Simulation summary

DD-r2SCANH run on YAlO3 [Pnma], +1.2% uniaxial strain along [100] finished: calculated smallest direct gap = 8.671 eV
optB88-vdW run on AgNaF2 [No. 194] finished: mean electron effective mass = 0.55 m_e
MACE-MPA-0+D3(BJ) (machine-learned potential) run on Be2Mg2STe3 [P-4m2] finished: formation energy = -0.58 eV/atom
PET-MAD-S 1.6 (machine-learned potential) run on NaCl-type GaTe, (001) biaxial strain, ε = +1.5% (remark: without LO-TO splitting) finished: highest zone-center phonon frequency = 98 cm-1; vs experiment: unstrained GaTe (monoclinic, C2/m): highest zone-centre phonon = 283.8 cm⁻¹ (angle-resolved polarized Raman)
HSE06+D3(BJ) run on Rh2IrP3I5Cl [No. 8] finished: calculated band gap = 0.67 eV
PET-OMat-S (machine-learned potential) run on AlIn5N6 [No. 157] finished: formation energy = -0.20 eV/atom
SG4 run on LaCu2In3 [P6/mmm] (remark: without LO-TO splitting) finished: highest zone-center phonon frequency = 221 cm-1
DFT (r2SCAN) run on Ba2La2O2S3 [C2/m] finished: formation energy = -2.86 eV/atom
MACE-MPA-0 (machine-learned potential) run on AuPd4Hf [No. 216] finished: shear modulus (Hill average) = 63.23 GPa, Young's modulus (Hill average) = 169.3 GPa, elastic constant C11 = 243.0 GPa, elastic constant C12 = 141.7 GPa, elastic constant C44 = 73.30 GPa, Poisson's ratio (Hill average) = 0.339
DFT (PBEsol) run on B2 SrO (remark: without LO-TO splitting) finished: highest zone-center phonon frequency = 114 cm-1; vs experiment: SrO (Fm-3m): highest zone-centre phonon = 224.2 cm⁻¹ (TO mode)
DFT (r2SCAN) run on zircon-type ScPO4 [No. 141] finished: density = 3.693 g/cm³, mean distance to the nearest neighbour = 1.641 Å, lattice constant a = 6.591 Å, lattice constant c = 5.793 Å, mean distance from the Sc site to its 8 nearest neighbours = 2.209 Å; vs experiment: density = 3.7 g/cm³ (tetragonal), a = 6.574, c = 5.791 Å (diffraction)
optB88-vdW run on Y2RuAgC [P4/mmm] (remark: without LO-TO splitting) finished: highest zone-center phonon frequency = 720 cm-1
DFT (PBEsol) run on ordered ZnS0.5Te0.5 [No. 156], uniaxial strain ε = -1.5% along [0001] finished: volume = 23.3 Å³/atom
DFT (PBEsol) run on ordered Mg0.5Zn0.5Te [No. 31] finished: lowest optical phonon at the zone centre (negative if imaginary) = 35.81 cm⁻¹, mean lattice thermal conductivity at 300 K = 6.853 W/(m K), mean lattice thermal conductivity at 300 K with a single isotope of each element = 7.032 W/(m K)
PET-OMat-S (machine-learned potential) run on ordered Ga0.5Al0.5P0.25As0.75 [No. 42], (001) biaxial strain, ε = +0.75% finished: volume = 23.1 Å³/atom
DFT (LDA) run on RuMoHf2 [No. 123] finished: formation energy = -0.41 eV/atom
MACE-MPA-0 (machine-learned potential) run on D022 Al3V [No. 139], (110) in-plane biaxial strain of +1%, no out-of-plane cell relaxation finished: energy relative to the unstrained cell = 2.903 meV/atom, mean in-plane stress, positive in tension = 3.198 GPa
hybrid DFT (HSE06) run on AlTa3B8 [No. 191] finished: formation energy = -0.55 eV/atom
rSCAN run on TaS [No. 194] finished: density of states within about 0.4 eV of the Fermi level = 0.568 states/eV per atom
WC run on V4CrFe [P4/mmm], +2% biaxial strain in the (001) plane, other dimensions held finished: density of states within about 0.2 eV of the Fermi level = 0.751 states/eV per atom
DFT (r2SCAN) run on InSbF6 [No. 12], +0.75% shear deformation between [100] and [010] (remark: without LO-TO splitting) finished: highest zone-center phonon frequency = 552 cm-1
rVV10 run on HgI2 [Cmc21], at 0.5 GPa finished: volume = 38.0 Å³/atom; vs experiment: HgI2 (Cmc21) at ambient pressure: volume = 40.75 Å³/atom (diffraction)
HISS+SOC run on GaTi4Ge [No. 123], same cell size and shape as V4GaGe finished: calculated band gap = 0.00 eV
DFT (LDA) run on TlO3Cl [No. 160] (remark: without LO-TO splitting) finished: highest zone-center phonon frequency = 920 cm-1
DFT (r2SCAN) run on ZrZn2O4 [No. 227] finished: density = 5.795 g/cm³, mean distance to the nearest neighbour = 2.019 Å, lattice constant a = 8.687 Å, mean distance from the Zr site to its 4 nearest neighbours = 1.980 Å
DFT (PBEsol) run on Pb3SeTe2 [No. 71], (001) biaxial strain, ε = -1% finished: volume = 31.3 Å³/atom
DFT (r2SCAN) run on CoPdGe4 [R-3m], -3% biaxial strain in the (0001) plane, other dimensions held (remark: without LO-TO splitting) finished: highest zone-center phonon frequency = 275 cm-1
GW (G₀W₀@HSE06) run on ordered Cd0.75Hg0.25Te [No. 160] finished: calculated band gap = 1.05 eV; vs experiment: Cd0.75Hg0.25Te (alloy, F-43m): optical gap = 1.03 eV (film, electrodeposited, annealed at 300 C, optical absorption)
DFT (PBEsol) run on InTlK2I4 [No. 10] finished: elastic Debye temperature = 113.4 K
hybrid DFT (HSE06) run on BeCd4S4Se [No. 160] finished: formation energy = -0.75 eV/atom
MACE-MPA-0+D3(BJ) (machine-learned potential) run on Sb2S2Se [No. 160] finished: formation energy = -0.33 eV/atom
LDA (VWN) run on K6S2Se [I4/mmm] finished: mean electron effective mass = 0.33 m_e